Simulation summary

When Mg3BaS4 (#194) is calculated with HSE, the theoretical energy gap is 2.81 eV.

We ran rev-vdW-DF2 on Ga5P2As2Sb (#160) (at 1.5 GPa) and found that its theoretical energy gap is 0.00 eV.

We ran DSH on LaBrClI (#6) (+2.25% shear strain between [100] and [010]) and found that its theoretical energy gap is 4.76 eV.

We ran PBEsol+DMFT on Ni2LaZnAs2 (#164) (on the lattice of MgLaNi2As2) and found that its theoretical energy gap is 0.00 eV.

Experiment gives PbCsCO3F (P-6m2) a band gap of 4.1 eV (experimental value quoted from Tran et al. 2014). We ran LDA on PbCsCO3F (#187) and found that its theoretical energy gap is 3.34 eV.

We ran optB86b-vdW on Ni4GaGe3 (Im-3m) and found that its theoretical energy gap is 0.00 eV.

When TiRhAl6 (P4/mmm) is calculated with HSE, the theoretical energy gap is 0.00 eV.

We ran LDA on Al4CuIr3 (#123) and found that its theoretical energy gap is 0.00 eV.

When AgRbSi2 (#123) is calculated with HSE, the theoretical energy gap is 1.09 eV.

We ran HSE on Al3Ni2Mo (#123) and found that its theoretical energy gap is 0.00 eV.

When CdScCsCl6 (#149) is calculated with GAM, the theoretical energy gap is 3.77 eV.

We ran M08-SO on ZrSi3C4 (#115) and found that its theoretical energy gap is 3.89 eV.